DFT results

1. TaSnS4 [P2/m]: PBE+D3(BJ) density of states within about 0.2 eV of the Fermi level 0.409 states/eV per atom
2. tantalum nitride [P6₃/mmc, #194], fixed ZrN cell: PBE+rVV10L calculated band gap 0.00 eV [observed: unstrained TaN (ε, hexagonal, P-62m): band gap = 0 eV (a metal, no gap)]
3. ZnSiO3 [R32]: WC volume 9.0 Å³ per atom [observed: ZnSiO3 (C2/c): volume = 11.05 Å³/atom (diffraction)]
4. Co₂HfSi₂ [I4/mmm, #139], (001)-plane biaxial strain: +1.6%, cell clamped out of plane: MACE-MPA-0 (machine-learned potential) energy relative to the unstrained cell 8.565 meV/atom, mean in-plane stress, positive in tension 6.136 GPa
5. SnSi₅ [P3m1, #156], (0001) in-plane biaxial strain of -1%: GGA-PBE volume 22.4 Å³ per atom
6. alpha-gallium oxide [R3̄c, #167]: SevenNet-0+D3(BJ) (machine-learned potential) volume 9.9 Å³ per atom [observed: Ga2O3 (C2/m): volume = 10.44 Å³/atom (273 K, diffraction)]
7. c-boron arsenide: RPBE volume 14.5 Å³ per atom [observed: volume = 13.63 Å³/atom (diffraction)]
8. Cs2CdSeSO6 [R-3m], R-3m order with 0% unlike pairs: GGA-PBEsol volume 17.9 Å³ per atom